[r²SCAN] molybdenum cobalt boride MoCoB4 (#51): energy of formation = -0.17 eV/atom
[r2SCAN+rVV10, from the Fermi surface] Li4ZnSi2 (R-3m): mean plasma frequency = 3.16 eV
[PBEsol] scandium titanium antimonide Sc3Ti2Sb3 (#193): net moment = 0.00 μB/atom
[PBE] calcium cadmium nitride CaCdN (#129): net moment = 0.00 μB/atom
[HSE06] cesium silver rhodium fluoride Cs2AgRhF6 (#225): calculated band gap = 3.75 eV
[linear response in PBEsol] Hf-Re compound HfRe2 (#227): electron-phonon coupling λ = 1.25; vs lab value: HfRe2 (P63/mmc): electron–phonon coupling constant = 0.67 (by McMillan's formula, quoted from the same group's earlier work)
[a calculation of effective masses (r2SCAN on HSE06's structure, without spin-orbit coupling)] defect chalcopyrite Hg2GeSe4 (#82): hole mass in the lightest direction = 0.71 mₑ, hole mass in the heaviest direction = 0.80 mₑ, holes' distance to the next band at their edge = 0.00 eV, electrons' least distance to the next band, among the states near their edge = 1.67 eV, holes' least distance to the next band, among the states near their edge = 0.00 eV, mean mass of the heavier carrier in r2SCAN = 0.74 mₑ
[r2SCAN+rVV10] Nb2PN (P63/mmc): density = 7.16 g/cm³, energy above competing phases = 229 meV/atom, cohesive energy = 6.49 eV/atom, states at Fermi level = 0.50 per eV per atom